[r2SCAN meta-GGA] Pb3ZnS2Se2 (R3m): volume = 26.0 Å^3/atom
[r2SCAN+D3(BJ)] Na2WO2F4 (C2/m): volume = 14.5 Å^3/atom; vs experimental value: Na2WO2F4 (Pbcn): volume 13.99 Å³/atom (diffraction)